Calculated properties

[GGA-PBEsol] InPd (No. 221), ε_[001] = -0.5%, uniaxial: volume = 17.1 Å³ per atom
[MACE-MPA-0 (machine-learned potential)] AlS (I4/mcm), at 2 GPa: volume = 20.4 Å³ per atom
[GGA-PBEsol] chalcopyrite CuGaSe2, (001) in-plane biaxial strain of -1.6%: volume = 21.2 Å³ per atom [experiment: unstrained CuGaSe2 (I-42d): volume 21.76 Å³/atom (293 K, diffraction)]
[GGA-PBEsol] Ag3Cu2NiPb2 (No. 38): volume = 17.1 Å³ per atom